Experimentally, CuGa3K2Se6 (C2/c) has a volume of 26.18 Å³/atom (293 K, diffraction). When CuGa<sub>3</sub>K<sub>2</sub>Se<sub>6</sub> (C2/c) is calculated with optB86b-vdW, the volume is 26.3 Å³ per atom.
Experiment gives Dy4GaS9Sb (Aea2) a band gap of 2.58 eV (orthorhombic). When Dy<sub>4</sub>GaS<sub>9</sub>Sb (Aea2) (based on the r2SCAN crystal structure) is calculated with G₀W₀@r²SCAN (remark: 4f levels left out), the calculated band gap is 3.49 eV.
Experimentally, Cl3Zr (phase not stated) has a formation enthalpy of -170.7 kcal/mol (298 K). When Cl<sub>3</sub>Zr (P6<sub>3</sub>/mcm) is calculated with PBE0, the formation energy is -1.96 eV per atom.
When KSbSe<sub>2</sub> (P-1) is calculated with DFT (PBEsol), the calculated band gap is 1.28 eV.